Relaxed structures from a DFT study of Pt on Ti's site in BaTiO3 (P4mm)

They can include metastable forms and reference structures, such as a clean host or a free molecule. Learned potentials proposed many of the starting structures, and made any amorphous part.

A periodic cell (12 Ba, 36 O, 1 Pt and 11 Ti atoms, charge +4, net moment 4 μB), relaxed in HSE06 with forces of up to 0.18 eV/Å left:
60
Lattice="-3.972 -7.944 -4.1134 3.972 -7.944 4.1134 -7.944 3.972 4.1134" pbc="T T T"
Ti -6.095 -5.971 -2.188
O -2.011 -11.9 -2.035
O -3.955 -9.926 -2.029
O -5.93 -7.949 -2.01
O -1.978 -7.892 -2.026
O -7.901 -5.957 -2.021
O -3.888 -5.957 -2.029
Pt -1.989 -5.959 -2.027
O -1.983 -4.013 -2.004
O -1.986 -5.963 -0.133
Ba -3.979 -11.898 -0.001
Ba -3.967 -7.952 -0.02
Ba -7.945 -3.964 -0.028
Ba -3.965 -3.981 -0.003
Ba -0.02 -3.989 -0.019
O -1.999 -13.898 0.13
O -1.967 -9.968 0.112
O -5.947 -9.926 0.108
O -9.933 -5.97 0.079
O -5.943 -5.966 0.136
O -1.969 -1.978 0.132
O -5.941 -1.99 0.157
Ti -2.012 -10.066 1.913
Ti -6.006 -9.935 1.879
Ti -9.92 -6.086 1.922
Ti -5.987 -5.992 1.916
Ti -5.827 -2.03 1.931
Ti -1.904 -1.918 1.921
O -5.926 -11.884 2.115
O -1.948 -11.932 2.115
O -7.94 -9.922 2.088
O -3.894 -9.878 2.103
O 0.006 -9.886 2.116
O -5.95 -7.948 2.117
O -1.97 -7.933 2.078
O 1.987 -7.949 2.114
O -7.957 -5.969 2.073
O -3.894 -6.006 2.084
O -0.047 -6.013 2.085
O -5.95 -3.971 2.116
O -1.977 -3.989 2.095
O -8.019 -1.975 2.091
O -3.986 -1.984 2.099
O -5.969 0.052 2.097
Ti -2.011 -5.816 2.293
Ba -7.956 -3.991 4.04
Ba -7.936 -11.885 4.077
Ba -7.938 -7.955 4.06
Ba -4.005 -7.956 4.127
Ba -0.014 -7.947 4.127
O -1.998 -5.929 4.147
Ba -4.009 -3.951 4.107
Ba -3.973 -0.016 4.065
O -5.952 -9.919 4.315
O -5.959 -5.946 4.286
O -5.987 -1.987 4.262
Ti -5.987 -2.011 6.038
Ti -6.046 -5.853 6.062
Ti -2.097 -5.984 6.189
O -3.923 -5.941 6.222

A periodic cell (12 Ba, 36 O, 1 Pt and 11 Ti atoms, charge +2, net moment 2 μB), relaxed in DD-RSH-CAM with forces of up to 0.11 eV/Å left:
60
Lattice="-3.972 -7.944 -4.1134 3.972 -7.944 4.1134 -7.944 3.972 4.1134" pbc="T T T"
Ti -6.145 -5.986 -2.183
O -1.973 -11.877 -2.013
O -3.975 -9.922 -2.012
O -5.901 -7.854 -1.998
O -3.882 -5.95 -1.968
O -7.942 -5.941 -2.034
O -1.94 -3.95 -1.953
O -1.955 -7.969 -1.945
Pt -1.944 -5.963 -1.947
Ba -3.992 -7.988 0.01
Ba -7.941 -3.977 -0.022
Ba -3.979 -3.936 0.019
O -1.989 -13.887 0.138
O -5.97 -9.922 0.069
O -5.968 -5.962 0.15
O -1.973 -5.955 0.067
O -9.927 -5.946 0.148
O -5.954 -1.985 0.143
O -1.97 -1.951 0.146
O -1.977 -9.96 0.165
Ti -6.031 -9.947 1.837
Ti -2.048 -10.005 1.948
Ti -9.953 -6.002 1.926
Ti -6.033 -5.96 1.931
Ti -5.904 -1.985 1.931
Ti -1.939 -2.043 1.934
Ti -2.061 -6.027 1.994
O -5.933 -11.871 2.111
O -1.924 -11.932 2.132
O -7.878 -9.922 2.103
O -3.912 -9.94 2.104
O 0.048 -9.925 2.11
O -5.925 -7.976 2.132
O -1.963 -7.887 2.094
O 2.005 -7.95 2.099
O -7.918 -5.981 2.101
O -3.899 -5.958 2.082
O 0.054 -5.944 2.09
O -5.947 -3.991 2.102
O -1.98 -3.921 2.077
O -7.922 -1.99 2.123
O -4.01 -1.962 2.086
O -5.957 0.039 2.078
Ba -7.986 -7.926 4.037
Ba -4.015 -3.976 4.049
Ba -0.024 -3.982 4.042
Ba -0.016 -7.965 4.052
Ba -3.979 -7.947 4.08
Ba -7.95 -3.993 4.078
Ba -7.937 0.004 4.07
Ba -4.005 -0.006 4.055
O -1.998 -5.944 4.183
O -5.957 -5.968 4.257
O -5.95 -1.978 4.263
O -5.946 -9.937 4.38
Ti -2.084 -5.972 6.013
Ti -6.04 -5.93 6.046
Ti -6.035 -2.001 6.046
O -3.914 -5.928 6.199
Ba -4.012 -3.997 8.152

A periodic cell (12 Ba, 36 O, 1 Pt and 11 Ti atoms), relaxed in DD-RSH-CAM with forces of up to 0.16 eV/Å left:
60
Lattice="-3.972 -7.944 -4.1134 3.972 -7.944 4.1134 -7.944 3.972 4.1134" pbc="T T T"
Ti -5.997 -5.955 -2.177
O -1.98 -11.911 -1.994
O -3.972 -9.945 -2.006
O -5.968 -7.957 -2.001
O -1.981 -7.986 -1.992
O -7.928 -5.956 -2.018
O -4.009 -5.962 -1.996
Pt -1.986 -5.958 -2.008
O -1.978 -3.929 -1.996
Ba -3.984 -3.974 -0.052
Ba -3.987 -7.951 -0.046
Ba -7.99 -3.949 -0.027
O -1.998 -13.9 0.147
O -1.984 -9.936 0.149
O -5.967 -5.957 0.15
O -1.987 -5.957 0.091
O -5.946 -1.985 0.139
O -1.98 -1.978 0.142
O -5.959 -9.93 0.162
O -9.925 -5.975 0.154
Ti -5.971 -9.933 1.945
Ti -2.002 -9.946 1.931
Ti -9.935 -5.985 1.941
Ti -5.985 -5.964 1.931
Ti -2.01 -5.973 1.949
Ti -5.945 -1.995 1.927
Ti -1.983 -1.983 1.919
O -5.948 -11.921 2.097
O -1.992 -11.905 2.113
O -7.943 -9.93 2.108
O -3.96 -9.925 2.099
O 0.01 -9.916 2.105
O -5.95 -7.941 2.106
O -1.984 -7.923 2.096
O 1.995 -7.945 2.116
O -7.926 -5.968 2.116
O -3.945 -5.96 2.091
O 0.003 -5.958 2.094
O -5.944 -3.97 2.106
O -1.989 -3.98 2.094
O -7.898 -1.982 2.108
O -3.974 -1.989 2.096
O -5.942 0.015 2.097
Ba -7.905 -11.881 4.096
Ba -7.91 -7.978 4.098
Ba -4.012 -7.973 4.085
Ba -0.009 -7.938 4.056
Ba -7.942 -3.977 4.071
Ba -3.973 -3.97 4.062
Ba -0.013 -3.974 4.06
Ba -7.937 0.005 4.068
Ba -3.979 0.001 4.063
O -5.952 -9.932 4.243
O -1.985 -5.955 4.227
O -5.951 -5.939 4.26
O -5.949 -1.982 4.263
Ti -2.018 -5.963 6.031
Ti -5.974 -5.934 6.049
Ti -5.965 -1.988 6.043
O -3.946 -5.947 6.214

A periodic cell (12 Ba, 36 O, 1 Pt and 11 Ti atoms, charge -1, net moment 1 μB), relaxed in DD-RSH-CAM with forces of up to 0.17 eV/Å left:
60
Lattice="-3.972 -7.944 -4.1134 3.972 -7.944 4.1134 -7.944 3.972 4.1134" pbc="T T T"
Ti -5.967 -5.962 -2.172
O -1.987 -11.91 -1.996
O -3.963 -9.941 -1.998
O -1.984 -8.004 -2.031
O -5.966 -7.932 -1.995
O -7.933 -5.953 -2.01
O -4.03 -5.954 -2.02
O -1.977 -3.909 -2.016
Ba -3.979 -7.95 -0.04
Ba -7.978 -3.956 -0.047
Ba -3.953 -3.978 -0.037
O -1.991 -13.896 0.145
O -5.957 -9.913 0.092
O -1.95 -9.922 0.143
O -9.93 -5.978 0.132
O -5.953 -5.922 0.139
O -5.941 -1.998 0.132
O -1.978 -1.991 0.184
O -1.99 -5.962 0.273
Ti -1.989 -9.94 1.938
Ti -9.92 -5.967 1.931
Ti -5.954 -5.968 1.929
Ti -5.958 -2.006 1.929
Ti -5.961 -9.949 2.015
O -3.935 -9.925 2.044
Ti -1.982 -5.98 2.037
Pt -9.935 -1.986 2.048
Ti -1.973 -2.002 2.003
O -1.985 -11.894 2.111
O 0.02 -9.916 2.117
O -5.957 -7.898 2.052
O 1.989 -7.942 2.126
O -7.94 -5.961 2.105
O -3.99 -5.957 2.147
O -5.952 -3.953 2.112
O -7.891 -1.98 2.073
O -3.988 -1.985 2.109
O -5.949 0.011 2.108
O -1.985 -7.955 2.152
O 0.001 -5.962 2.156
O -1.992 -3.961 2.158
O -5.958 -9.927 3.877
Ba -7.92 -11.898 4.088
Ba -7.913 -7.973 4.071
Ba -4.015 -7.979 4.076
Ba 0.014 -7.962 4.089
Ba -7.953 -3.962 4.066
Ba -3.973 -3.953 4.084
Ba -0.01 -3.958 4.085
Ba -7.959 -0.003 4.081
Ba -3.963 -0.013 4.071
O -1.993 -5.987 4.244
O -5.969 -5.934 4.261
O -5.997 -1.984 4.262
Ti -2.01 -5.981 6.047
Ti -5.979 -5.95 6.05
Ti -5.963 -1.986 6.051
O -3.953 -5.949 6.226
O -1.982 -3.998 6.16
O -4.016 -1.986 6.168

A periodic cell (12 Ba, 36 O, 1 Pt and 11 Ti atoms, charge -2), relaxed in DD-RSH-CAM with forces of up to 0.32 eV/Å left:
60
Lattice="-3.972 -7.944 -4.1134 3.972 -7.944 4.1134 -7.944 3.972 4.1134" pbc="T T T"
Ti -5.913 -5.925 -2.153
O -1.995 -11.913 -1.999
O -3.949 -9.928 -1.998
O -1.973 -8.019 -2.037
O -5.947 -7.916 -1.991
O -7.958 -5.958 -1.991
O -4.039 -5.936 -1.997
Pt -1.971 -5.944 -2.032
O -1.975 -3.885 -1.994
Ba -3.924 -11.884 -0.006
Ba -3.917 -7.903 -0.025
Ba -3.904 -3.975 0.01
Ba -0.036 -3.977 -0.017
Ba -7.974 -3.92 -0.04
O -9.928 -5.965 0.116
O -5.943 -5.897 0.138
O -5.951 -2.019 0.139
O -1.961 -13.875 0.155
O -1.92 -9.914 0.156
O -1.97 -1.989 0.187
O -2.043 -6.023 0.478
Ti -9.898 -5.944 1.934
Ti -5.925 -5.924 1.941
Ti -5.964 -1.973 1.946
Ti -5.88 -9.87 1.954
O -3.95 -9.924 1.995
Ti -1.926 -9.902 1.968
O -5.963 -7.91 1.999
O -1.992 -11.909 2.131
O 1.981 -7.932 2.137
O -7.956 -5.97 2.107
O -5.971 -3.973 2.137
O -7.867 -1.98 2.083
O -3.991 -1.99 2.111
Ti -1.949 -1.97 2.068
O -5.957 -0.021 2.13
O 0.002 -9.932 2.152
O -1.98 -8.021 2.236
O -4.064 -5.959 2.23
O -0.002 -5.962 2.225
Ti -1.917 -5.939 2.17
O -1.975 -3.967 2.206
O -6.015 -9.967 3.665
Ba -7.906 -11.872 4.082
Ba -7.885 -7.974 4.072
Ba -4.017 -7.986 4.115
Ba 0.054 -7.966 4.141
Ba -7.967 -3.938 4.079
Ba -3.976 -3.94 4.095
O -1.987 -1.959 4.06
Ba -3.955 0.006 4.061
O -2.017 -6.032 4.27
O -5.992 -5.943 4.291
O -6.032 -1.986 4.259
Ti -5.94 -5.955 6.094
Ti -1.966 -5.934 6.074
O -1.981 -4.045 6.095
Ti -5.921 -1.975 6.059
O -4.059 -1.976 6.096
O -3.975 -5.947 6.247

A periodic cell (12 Ba, 36 O, 1 Pt and 11 Ti atoms, charge +1, net moment 1 μB), relaxed in DD-RSH-CAM with forces of up to 0.24 eV/Å left:
60
Lattice="-3.972 -7.944 -4.1134 3.972 -7.944 4.1134 -7.944 3.972 4.1134" pbc="T T T"
Ti -6.15 -5.969 -2.161
O -1.978 -11.896 -2
O -3.979 -9.924 -1.999
O -1.946 -7.984 -1.982
O -5.911 -7.882 -1.981
O -3.859 -5.957 -1.981
Pt -1.941 -5.961 -1.999
O -7.94 -5.949 -2.023
O -1.93 -3.938 -1.987
Ba -3.993 -7.985 0.016
Ba -8.006 -3.934 -0.022
Ba -3.969 -3.944 0.015
O -5.962 -9.924 0.145
O -5.961 -5.953 0.12
O -1.974 -5.955 0.102
O -5.943 -1.986 0.124
O -2 -13.896 0.159
O -1.97 -9.948 0.163
O -9.932 -5.969 0.153
O -1.969 -1.962 0.157
Ti -6.033 -9.958 1.93
Ti -2.035 -9.981 1.946
Ti -9.924 -5.989 1.93
Ti -6.013 -5.963 1.907
Ti -5.925 -1.985 1.918
Ti -1.929 -2.012 1.933
Ti -2.048 -6.012 1.967
O -5.947 -11.903 2.089
O -1.92 -11.946 2.132
O -7.907 -9.924 2.1
O -3.907 -9.942 2.095
O 0.052 -9.924 2.116
O -5.934 -7.932 2.096
O -1.966 -7.909 2.095
O 1.999 -7.94 2.109
O -7.923 -5.981 2.094
O -3.922 -5.954 2.079
O 0.031 -5.949 2.101
O -5.946 -3.98 2.091
O -1.982 -3.932 2.093
O -7.897 -1.987 2.105
O -4.004 -1.966 2.094
O -5.961 0.028 2.084
Ba -3.996 -3.964 4.048
Ba -7.937 -7.971 4.057
Ba -4.036 -7.981 4.074
Ba -0.014 -7.956 4.059
Ba -7.952 -3.988 4.071
Ba -0.03 -3.972 4.054
Ba -7.945 0.001 4.074
Ba -3.997 -0.024 4.065
O -2.001 -5.954 4.196
O -5.954 -9.934 4.257
O -5.958 -5.944 4.256
O -5.963 -1.981 4.273
Ti -2.096 -5.977 6.003
Ti -6.03 -5.936 6.041
Ti -6.025 -1.998 6.058
O -3.924 -5.929 6.209
Ba -3.964 -3.946 8.176

A periodic cell (12 Ba, 36 O, 1 Pt and 11 Ti atoms, charge +4), relaxed in DD-RSH-CAM with forces of up to 0.16 eV/Å left:
60
Lattice="-3.972 -7.944 -4.1134 3.972 -7.944 4.1134 -7.944 3.972 4.1134" pbc="T T T"
Ti -6.126 -5.963 -2.141
O -1.981 -11.911 -1.996
O -3.981 -9.95 -2.006
O -5.946 -7.932 -1.987
O -1.97 -7.932 -1.983
Pt -1.972 -5.952 -1.996
O -7.924 -5.941 -1.998
O -1.969 -3.976 -1.973
O -3.833 -5.946 -1.944
Ba -3.967 -7.959 -0.041
Ba -7.978 -3.931 0.005
Ba -3.97 -3.934 -0.04
O -5.961 -9.936 0.111
O -1.973 -9.945 0.139
O -1.976 -5.957 0.087
O -5.952 -5.938 0.122
O -1.976 -13.889 0.196
O -9.911 -5.971 0.186
O -5.968 -1.977 0.196
O -1.975 -1.962 0.158
Ti -5.991 -9.962 1.868
Ti -1.96 -9.97 1.911
Ti -5.989 -5.923 1.901
Ti -1.964 -5.918 1.93
Ti -1.906 -1.934 1.927
Ti -9.919 -6.045 1.95
Ti -5.799 -1.962 1.955
O -5.925 -11.872 2.104
O -1.988 -11.885 2.125
O -7.912 -9.909 2.097
O -3.971 -9.898 2.1
O -0.01 -9.897 2.119
O -5.912 -7.947 2.098
O -2.013 -7.934 2.098
O 1.995 -7.939 2.124
O -7.897 -5.991 2.112
O -3.947 -5.988 2.093
O -0.022 -5.973 2.094
O -5.941 -3.988 2.12
O -2.002 -4.015 2.087
O -3.985 -1.99 2.103
O -5.958 0 2.132
O -8.047 -1.99 2.176
Ba -7.911 -11.882 4.115
Ba -7.903 -7.963 4.113
Ba -3.995 -7.953 4.132
Ba -0.011 -7.93 4.072
Ba -7.935 -3.998 4.072
Ba -3.965 -3.994 4.073
Ba -0.011 -3.979 4.069
Ba -7.937 0.038 4.08
Ba -3.968 0.009 4.08
O -5.946 -9.92 4.334
O -1.988 -5.961 4.272
O -5.943 -5.935 4.308
O -5.954 -1.985 4.271
Ti -2.066 -5.983 6.042
Ti -5.959 -1.983 6.033
Ti -5.969 -5.859 6.068
O -3.931 -5.925 6.243

A periodic cell (12 Ba, 36 O, 1 Pt and 11 Ti atoms, charge +4, net moment 4 μB), relaxed in DD-RSH-CAM with forces of up to 0.13 eV/Å left:
60
Lattice="-3.972 -7.944 -4.1134 3.972 -7.944 4.1134 -7.944 3.972 4.1134" pbc="T T T"
Ti -6.155 -5.978 -2.141
O -1.984 -11.921 -2.011
O -3.968 -9.937 -2.004
O -1.926 -7.975 -1.956
O -5.896 -7.913 -1.96
O -7.941 -5.965 -2.006
O -3.847 -5.954 -1.96
Pt -1.97 -5.953 -1.981
O -1.96 -3.934 -1.975
Ba -3.944 -7.984 -0.012
Ba -8 -3.942 -0.01
Ba -3.947 -3.889 -0.019
O -5.935 -9.964 0.113
O -5.935 -5.905 0.114
O -2.016 -5.936 0.107
O -1.986 -13.904 0.194
O -1.976 -9.987 0.159
O -9.905 -5.967 0.177
O -6.002 -1.981 0.218
O -1.965 -1.936 0.178
Ti -5.964 -10.09 1.877
Ti -1.994 -10.09 1.929
Ti -9.904 -6.014 1.943
Ti -5.958 -5.795 1.894
Ti -1.997 -5.799 1.949
Ti -1.88 -1.902 1.95
Ti -5.765 -1.925 1.976
O -5.93 -11.921 2.088
O -1.953 -11.942 2.132
O -7.894 -9.897 2.073
O -3.964 -9.866 2.108
O -0.042 -9.869 2.128
O -1.994 -7.953 2.128
O -5.937 -7.942 2.113
O 2.005 -7.928 2.113
O -7.863 -6.024 2.106
O -3.956 -6.033 2.107
O -0.047 -5.994 2.085
O -5.94 -3.953 2.124
O -2 -3.981 2.088
O -3.966 -1.953 2.102
O -5.969 0.007 2.125
O -8.043 -1.978 2.158
Ba 0.007 -4.002 4.034
Ba -7.916 -11.885 4.073
Ba -7.918 -7.978 4.096
Ba -4.029 -7.952 4.147
Ba 0.008 -7.922 4.073
Ba -7.942 -4.018 4.094
Ba -3.98 -3.983 4.076
Ba -3.963 0.006 4.093
Ba -7.931 0.07 4.099
O -2.004 -5.961 4.237
O -5.98 -1.98 4.237
O -5.988 -9.933 4.305
O -5.958 -5.925 4.299
Ti -2.074 -5.999 6.018
Ti -5.963 -1.986 6.015
Ti -5.974 -5.889 6.059
O -3.938 -5.931 6.224

A periodic cell (12 Ba, 36 O, 1 Pt and 11 Ti atoms, charge +4, net moment 4 μB), relaxed in DD-RSH-CAM with forces of up to 0.15 eV/Å left:
60
Lattice="-3.972 -7.944 -4.1134 3.972 -7.944 4.1134 -7.944 3.972 4.1134" pbc="T T T"
Ti -6.025 -5.92 -2.212
O -1.994 -11.901 -2.041
O -3.906 -9.881 -2.03
O -5.961 -7.959 -2.036
O -7.908 -5.939 -2.025
O -3.992 -5.919 -1.978
Pt -1.987 -5.907 -2.013
O -1.971 -3.946 -2.019
O -1.995 -5.973 -0.108
O -5.976 -9.929 0.04
Ba -4.025 -7.946 -0.02
O -9.926 -5.962 0.027
Ba -7.885 -4.014 -0.027
Ba -3.989 -3.958 -0.016
Ba -0.018 -3.986 0.007
O -1.994 -13.883 0.129
O -1.966 -9.937 0.088
O -1.973 -1.98 0.149
O -5.964 -5.961 0.177
O -5.948 -1.991 0.18
Ti -6.109 -9.951 1.825
Ti -1.835 -9.921 1.889
Ti -5.927 -6.018 1.939
Ti -1.998 -1.894 1.933
Ti -9.926 -6.154 1.96
O -1.967 -4.104 2.034
O -9.934 -3.879 2.048
Ti -5.907 -2.093 1.952
O -2.035 -11.858 2.092
O -5.87 -11.785 2.105
O -7.92 -9.926 2.121
O -4.019 -9.899 2.143
O 0.009 -9.924 2.078
O -5.932 -7.951 2.105
O -2.033 -7.986 2.055
O 1.998 -7.965 2.106
O -3.973 -5.982 2.108
O 0.032 -6.011 2.088
O -8.017 -5.915 2.089
O -5.949 -3.958 2.116
O -3.973 -1.994 2.1
O -7.921 -1.947 2.149
O -5.937 0.109 2.109
Ti -2.049 -5.946 2.305
Ba -0.021 -7.965 4.107
Ba -7.943 -7.94 4.072
O -1.996 -5.963 4.112
Ba -7.901 -3.996 4.088
Ba -3.985 -3.975 4.079
Ba -0.029 -3.975 4.079
Ba -3.969 -0.019 4.057
Ba -3.939 -7.946 4.167
O -5.962 -9.897 4.334
O -5.95 -5.946 4.273
O -5.956 -2.004 4.269
Ti -5.926 -5.928 6.046
Ti -6.053 -2.075 6.046
O -3.932 -5.921 6.207
Ti -2.01 -6.037 6.276
Ba -4.008 -3.981 8.175

A periodic cell (12 Ba, 36 O and 12 Ti atoms), relaxed in DD-RSH-CAM with forces of up to 0.13 eV/Å left:
60
Lattice="-3.972 -7.944 -4.1134 3.972 -7.944 4.1134 -7.944 3.972 4.1134" pbc="T T T"
Ti -5.996 -5.936 -2.181
O -1.987 -11.913 -2.003
O -3.995 -9.936 -2.012
O -5.954 -7.961 -2.007
O -1.986 -7.958 -2.009
O -7.897 -5.953 -2.004
O -3.941 -5.958 -2.006
O -1.973 -3.958 -2.008
Ba -3.976 -7.933 -0.057
Ba -7.947 -3.963 -0.051
Ba -3.971 -3.967 -0.053
O -1.977 -13.897 0.144
O -5.962 -9.927 0.14
O -1.988 -9.928 0.142
O -9.926 -5.958 0.142
O -5.953 -5.959 0.143
O -1.985 -5.958 0.147
O -5.955 -1.987 0.144
O -1.983 -1.983 0.147
Ti -5.985 -9.934 1.928
Ti -2.025 -9.912 1.93
Ti -9.903 -5.956 1.927
Ti -5.955 -5.957 1.928
Ti -2.001 -5.938 1.931
Ti -9.942 -1.984 1.931
Ti -5.941 -1.985 1.933
Ti -1.95 -1.961 1.935
O -5.946 -11.903 2.11
O -1.97 -11.909 2.108
O -7.934 -9.928 2.104
O -3.955 -9.927 2.098
O 0.031 -9.928 2.099
O -1.979 -7.957 2.111
O -5.952 -7.942 2.11
O 1.995 -7.94 2.11
O -7.954 -5.963 2.101
O -3.968 -5.966 2.104
O 0.015 -5.962 2.108
O -5.964 -3.99 2.106
O -1.992 -3.993 2.111
O -7.947 -1.988 2.107
O -4.002 -1.993 2.107
O -5.95 0.011 2.109
Ba -7.953 -7.951 4.06
Ba -3.979 -7.949 4.065
Ba -0.007 -7.938 4.068
Ba -7.958 -3.959 4.055
Ba -3.985 -3.967 4.061
Ba -0.014 -3.97 4.063
Ba -7.948 -0.003 4.06
Ba -3.973 -0.003 4.06
O -5.954 -9.927 4.256
O -5.96 -5.956 4.258
O -1.981 -5.956 4.259
O -5.963 -1.985 4.263
Ti -6.013 -5.961 6.044
Ti -2.043 -5.965 6.046
Ti -5.981 -1.988 6.046
O -3.933 -5.95 6.218
Ba -3.973 -3.959 8.176

A periodic cell (12 Ba, 36 O, 1 Pt and 11 Ti atoms, charge +4, net moment 4 μB), relaxed in HSE06 with forces of up to 0.18 eV/Å left:
60
Lattice="-3.972 -7.944 -4.1134 3.972 -7.944 4.1134 -7.944 3.972 4.1134" pbc="T T T"
Ti -6.116 -5.973 -2.135
O -1.989 -11.921 -2.001
O -3.972 -9.94 -2.006
O -5.918 -7.935 -1.967
O -1.958 -7.948 -1.97
O -7.92 -5.963 -2.006
Pt -1.976 -5.951 -1.991
O -1.986 -3.956 -1.986
O -3.842 -5.95 -1.939
Ba -3.952 -7.965 -0.03
Ba -7.981 -3.945 -0.011
Ba -3.96 -3.904 -0.021
O -5.942 -9.962 0.096
O -1.981 -9.973 0.142
O -5.94 -5.92 0.116
O -1.994 -5.942 0.08
O -1.957 -13.9 0.188
O -9.906 -5.969 0.169
O -5.983 -1.98 0.184
O -1.969 -1.947 0.159
Ti -5.963 -10.067 1.866
Ti -1.995 -10.058 1.925
Ti -9.905 -6.029 1.944
Ti -5.962 -5.822 1.908
Ti -1.892 -1.907 1.942
Ti -1.989 -5.816 1.956
Ti -5.803 -1.935 1.958
O -5.923 -11.908 2.098
O -1.969 -11.915 2.131
O -7.886 -9.883 2.098
O -0.029 -9.865 2.122
O -3.973 -9.846 2.111
O -5.948 -7.952 2.12
O -1.986 -7.948 2.124
O 2.014 -7.929 2.123
O -7.883 -6.022 2.112
O -3.953 -6.047 2.101
O -0.04 -6.004 2.093
O -5.961 -3.969 2.121
O -2.006 -3.999 2.094
O -3.991 -1.966 2.103
O -5.976 0.009 2.118
O -8.051 -1.976 2.18
Ba -7.907 -11.889 4.093
Ba -7.919 -7.965 4.121
Ba 0.009 -7.922 4.092
Ba -7.943 -3.997 4.085
Ba -3.984 -3.979 4.07
Ba 0.007 -4.007 4.051
Ba -7.932 0.047 4.093
Ba -3.972 0.006 4.078
Ba -4.006 -7.952 4.15
O -2 -5.956 4.234
O -5.947 -9.928 4.329
O -5.952 -5.924 4.289
O -5.962 -1.982 4.252
Ti -2.069 -5.989 6.029
Ti -5.954 -1.986 6.026
Ti -5.975 -5.875 6.058
O -3.94 -5.936 6.229

A periodic cell (12 Ba, 36 O, 1 Pt and 11 Ti atoms, charge +3, net moment 3 μB), relaxed in HSE06 with forces of up to 0.17 eV/Å left:
60
Lattice="-3.972 -7.944 -4.1134 3.972 -7.944 4.1134 -7.944 3.972 4.1134" pbc="T T T"
Ti -6.113 -6.019 -2.173
O -1.962 -11.889 -2.014
O -3.943 -9.912 -2.007
O -5.929 -7.895 -2.001
O -1.984 -7.851 -1.964
O -7.924 -5.954 -2.036
Pt -1.986 -5.957 -1.999
O -3.866 -5.947 -1.966
O -1.969 -4.049 -1.976
Ba -4.009 -7.971 0.006
Ba -0.015 -7.966 -0.015
O -1.975 -5.942 0.021
Ba -7.959 -3.975 -0.046
Ba -3.99 -3.971 0.001
O -1.962 -13.895 0.141
O -5.965 -9.927 0.095
O -1.978 -9.932 0.126
O -5.965 -5.943 0.133
O -5.973 -1.975 0.148
O -1.949 -1.977 0.108
O -9.921 -5.944 0.166
Ti -6.031 -9.974 1.868
Ti -2.061 -10.025 1.935
Ti -6.043 -5.996 1.93
Ti -5.814 -2.018 1.941
Ti -1.911 -2.042 1.913
Ti -9.941 -6.088 1.957
O -5.941 -11.904 2.085
O -1.957 -11.891 2.118
O -7.893 -9.92 2.1
O -3.932 -9.92 2.1
O 0.064 -9.923 2.118
O -5.942 -7.913 2.102
O -1.96 -7.867 2.091
O 2.015 -7.941 2.097
Ti -2.07 -6.035 2.061
O -7.932 -5.942 2.117
O -3.906 -5.936 2.081
O 0.07 -5.942 2.089
O -5.964 -3.931 2.12
O -1.957 -3.907 2.08
O -8.043 -1.983 2.143
O -3.984 -1.967 2.07
O -5.969 0.029 2.099
Ba -7.948 -7.955 4.083
Ba -3.998 -7.97 4.064
Ba -0.018 -7.956 4.069
Ba -3.99 -3.978 4.055
Ba -0.028 -3.996 4.075
Ba -7.935 -0.003 4.091
Ba -3.981 -0.009 4.055
O -2.001 -5.958 4.155
O -5.957 -1.975 4.239
O -5.956 -9.931 4.332
O -5.946 -5.969 4.278
Ti -2.092 -5.995 6.024
Ti -6.02 -1.997 6.037
Ti -6.029 -5.837 6.073
O -3.923 -5.959 6.21
Ba -3.966 -3.967 8.188

A periodic cell (12 Ba, 36 O, 1 Pt and 11 Ti atoms, charge +4, net moment 4 μB), relaxed in DD-RSH-CAM with forces of up to 0.19 eV/Å left:
60
Lattice="-3.972 -7.944 -4.1134 3.972 -7.944 4.1134 -7.944 3.972 4.1134" pbc="T T T"
Ti -6.156 -5.983 -2.191
O -2.018 -11.87 -2.04
O -3.978 -9.919 -2.03
O -1.962 -7.967 -2.01
O -5.911 -7.91 -2.001
O -3.887 -5.965 -2.044
O -7.933 -5.94 -2.017
O -1.957 -3.95 -1.977
O -1.966 -5.972 -0.124
Ba -3.968 -11.887 -0.019
Ba -3.97 -8.004 0.012
Ba -7.925 -3.981 -0.009
Ba -3.966 -3.937 0.047
O -2.025 -13.9 0.135
O -1.958 -9.981 0.146
O -5.949 -9.917 0.095
O -9.943 -5.953 0.062
O -5.934 -5.984 0.142
O -5.928 -2.003 0.141
O -1.983 -1.962 0.168
Ti -2.004 -10.093 1.937
Ti -6.023 -9.95 1.858
Ti -9.934 -6.011 1.9
Ti -6.001 -6.015 1.912
Ti -5.884 -2.052 1.924
Ti -1.919 -1.922 1.944
O -1.908 -11.969 2.126
O -5.928 -11.826 2.146
O -7.938 -9.915 2.08
O -3.863 -9.897 2.097
O 0.016 -9.896 2.11
O -5.929 -7.958 2.138
O -1.959 -7.923 2.089
O 1.978 -7.942 2.103
O -7.935 -5.986 2.063
O -3.858 -6.021 2.057
O -0.067 -5.996 2.063
O -5.931 -3.978 2.103
O -1.988 -3.968 2.108
Pt -9.883 -1.989 2.088
O -7.931 -1.98 2.062
O -4.011 -1.964 2.105
O -5.964 0.087 2.084
Ti -2.005 -5.795 2.331
Ba -7.987 -7.938 3.999
Ba -7.93 -4.016 4.03
Ba -0.013 -7.967 4.117
Ba -3.98 -7.944 4.139
Ba -4.036 -3.95 4.105
Ba -7.949 0.007 4.089
Ba -3.998 -0.025 4.074
O -1.997 -5.904 4.162
O -5.946 -9.92 4.307
O -5.965 -5.959 4.268
O -5.993 -1.985 4.271
Ti -6.062 -5.93 6.044
Ti -6.013 -2.024 6.038
Ti -2.099 -5.998 6.196
O -3.914 -5.913 6.213
Ba -4.019 -3.971 8.143
